## CaCuN [P42/mmc, No. 131]
HSE results
computed least direct gap: 1.42 eV

## magnesium scandium sulfide (MgSc2S4) [Fd-3m, No. 227]
HSE results
computed least direct gap: 2.61 eV
expt.: band gap = 3.0 eV (powder, 300 K, optical)

## cubic perovskite caesium calcium fluoride [Pm-3m, No. 221]
r²SCAN results
computed least direct gap: 8.07 eV

## NaCaP [F-43m, No. 216]
HSE results
computed least direct gap: 2.76 eV

## Tl3GaS3 [Cmc21, No. 36]
HSE results
computed least direct gap: 1.86 eV

## KLiO [Cmce, No. 64]
HSE results
computed least direct gap: 4.13 eV

## KRhS2 [R-3m, No. 166]
HSE results
computed least direct gap: 2.43 eV